Calculated properties

ordered In₀.₅Ga₀.₅Se, sheet by GGA-PBE => mean in-plane stiffness (2D Young's modulus) 54.64 N/m
Pb3 Sn1 Te4 [P4/mmm] by GGA-PBEsol => volume per atom 32.7 Å³ per atom
S10 Ta3 V1 [Pm] by vdW-DF-C09 => average electron effective mass 0.94 m_e
Te2 W1, sheet, in-plane strain: +3%, biaxial by HSEsol => IP 5.17 eV
Ag2 Mg1 [Cmcm], P = 4 GPa by PW91 => calculated bandgap 0.00 eV
Ca2 S3 Se1 Zn2 [P3m1] by HSE06@PBE => calculated bandgap 2.48 eV
Ag1 Cd1 O4 V1 [Pnma], uniaxial strain ε = -1.2% along [001] by GGA-PBE => unit-cell parameter a 10.07 Å, lattice parameter b 7.090 Å, c-axis lattice parameter 5.458 Å, density ρ 5.716 g/cc, avg. NN distance rNN 1.896 Å, shortest O–neighbor distance in the first coordination shell 1.708 Å; vs experiment: Ag1 Cd1 O4 V1 (Pnma): a = 9.786, b = 6.994, c = 5.439 Å (diffraction, on the paper's own axes)
PbTiO2S [P4mm], at 10 GPa by r²SCAN => calculated Eg^dir 1.341 eV
Ge1 Hf1 Mg2 O6 [R3] by LDA => calculated Eg^dir 4.245 eV
ordered TiSe₀.₅S₀.₅ [Imm2] by GGA-PBE => unit-cell parameter a 3.345 Å, lattice parameter b 6.626 Å, c-axis lattice parameter 5.797 Å, density ρ 5.344 g/cc, avg. NN distance rNN 2.527 Å, shortest Ti–neighbor distance in the first coordination shell 2.523 Å
ordered Zr₀.₅Ti₀.₅O₂ [P2₁2₁2], -1.5% biaxial strain in (010), no Poisson relaxation by GGA-PBE (remark: without LO-TO splitting) => top zone-centre optical mode 788 1/cm; vs experiment: unstrained Zr0.5Ti0.5O2 (zirconium titanate, Zr/Ti disordered, Pbcn): highest zone-centre phonon = 790 cm⁻¹ (powder, Raman spectroscopy)
As1 Ba1 Cl1 Mg1 [P4/nmm] by LDA => near-Fermi-level density of states (DOS, window half-width ≈ 0.2 eV) 0.184 states/eV per atom
Sn5C4Ge [Imm2] by PET-MAD-S 1.6 (machine-learned potential) => bulk elastic modulus 108 GPa
Mo1 N2 O2 Ti1 [C2/m], +1% biaxial strain in (010), no Poisson relaxation by PET-OMat-S (machine-learned potential) => strain energy per atom 2.507 meV per atom, average in-plane stress (tensile positive) 2.982 GPa
Ba1 Ca1 O6 Zr2 [Pmm2] by rigid-ion Morse (force field) (remark: without LO-TO splitting) => top zone-centre optical mode 917 1/cm
Hf1 Si4 Ta1 Ti2 [Pmmm] by PET-MAD-S 1.6 (machine-learned potential) (remark: without LO-TO splitting) => top zone-centre optical mode 391 1/cm
La2CoZrO6 [Fm-3m] by r2SCAN+rVV10 (remark: not the ground state) => volume per atom 12.9 Å³ per atom
Ti1 W2 [Fmmm] by PW91 => calculated bandgap 0.00 eV
Bi2 Pb2 Te5 [Cm] by GW (G₀W₀@PBE) (remark: doubtful: the step to a band edge, which was taken from another method's bands, may not hold here) => calculated bandgap 0.45 eV
Al2InGaO6 [R3] by SevenNet-l3i5 (machine-learned potential) => bulk elastic modulus 196 GPa
Ge1 Hf1 N8 Si4 [R3m], -3% biaxial strain in (101̄0), no Poisson relaxation by optB88-vdW => calculated Eg^dir 1.671 eV
PdNi3Ge4 [Pm], +1% uniaxial strain along [010] by GGA-PBE => unit-cell parameter a 5.487 Å, lattice parameter b 3.554 Å, c-axis lattice parameter 5.955 Å, density ρ 8.193 g/cc, avg. NN distance rNN 2.396 Å, shortest Ni–neighbor distance in the first coordination shell 2.332 Å
Ag1 Rb5 Te3 [P6̄2m], P = 1 GPa by HSE06@PBE => calculated bandgap 1.80 eV
Cd2 Sb2 Te5 [P3̄m1], uniaxial strain ε = +2.25% along [112̄0] by LDA => strain energy per atom 2.196 meV per atom, stress along the uniaxial loading direction (positive for tension) 1.167 GPa